DFT results

cubic PrO$_2$, pressurized to 12 GPa / LDA / net magnetic moment μ 0.33 Bohr magnetons per atom
antiperovskite Fe$_4$N, ferromagnetic (111) planes stacked antiferromagnetically / rSCAN / net magnetic moment μ 0.00 Bohr magnetons per atom; vs measured: Fe4N (Pm-3m): saturation moment per atom = 1.772 μB (powder, magnetization)